Calculated properties

| Formula | Case | Method | Volume [Å^3/atom] | lab value |
|---|---|---|---|---|
| alpha-Sn | biaxial ε∥ = +1%, (111) plane | PBEsol | 35.5 | unstrained Sn (Fd-3m): volume = 34.19 Å³/atom (diffraction) |